Computed values

When Lu7CsSe11 (Cmce) is measured, the volume is 28.19 Å³/atom (293 K, diffraction).
Q: What does MS2 give for Lu7CsSe11 in Cmce?
A: The atomic volume is 28.1 Å³/atom.